rhombohedral BaCoNi3O8 (No. 166); r2SCAN+U; volume 13 Å³/atom
monoclinic Ir5Os2W5 (No. 10); DFT-r2SCAN; volume 15 Å³/atom
monoclinic K2S5SbV (No. 11); r2SCAN+rVV10; volume 28 Å³/atom
Y2Be2SiO7 (P21); DFT-r2SCAN; volume 11 Å³/atom; vs measured: Y2Be2SiO7 (P-421m): volume = 10.50 Å³/atom (diffraction)
monoclinic Hf11MoN16 (No. 3); r2SCANh; volume 11 Å³/atom
cubic Bi4Rh (No. 230); r2SCAN+rVV10; volume 28 Å³/atom
monoclinic Cu2S4ScY (No. 10); DFT-r2SCAN; volume 19 Å³/atom
cubic HfLa3Mg3O12Ta (No. 206); DFT-r2SCAN; volume 14 Å³/atom